First-principles data

| compound | space group | system | theory | remark | result | lab value |
|---|---|---|---|---|---|---|
| NbWSi₄ | C2/m | (100) surface, 4.0 Å slab | SevenNet-l3i5 (machine-learned potential) | - | E_surf 1.3 J/m2 | - |
| B₂NAs | C2/m | (010) surface, 6.6 Å slab | DFT (LDA) | - | CBM depth below vacuum 4.8 eV | - |
| IrRhAl₂ | P4/mmm | - | DFT (r2SCAN) | - | electronic DOS in a window of about ±0.4 eV centered on the Fermi energy 0.282 states/eV per atom | - |
| PtSeTe | P3m1 | - | LDA+SOC | - | electronic DOS in a window of about ±0.4 eV centered on the Fermi energy 0.339 states/eV per atom | - |
| ordered Ge₀.₅₆₂₅Si₀.₄₃₇₅ | Pm | V(Ge) (q = 0) (site 5 of 9), 32-atom host supercell, Ge-rich regime | DFT (r2SCAN) | doubtful: it includes the strain energy of another functional's geometry | defect formation energy 2.7 eV | - |
| Ti2AlAs | Imm2 | (100) surface, 6.9 Å film | DFT-PBE | - | mean NN distance 2.562 Å; vertical distance between the film's topmost and bottommost nuclei 5.362 Å; closest atom–atom distance 2.533 Å | - |
| ordered Ge₀.₈Si₀.₂ | C2/m | (001) surface, H-terminated 16.5 Å slab | HSE06@PBE | - | calculated smallest direct gap 1.411 eV | Ge0.8Si0.2 (hexagonal (lonsdaleite, 2H) random alloy, P63/mmc): band gap = 0.57 eV (nanostructure, 4 K, photoluminescence) |
| TiWRu₂ | P4/mmm | (110) surface, 8.4 Å slab | DFT-PBE | - | E_surf 2.4 J/m2 | - |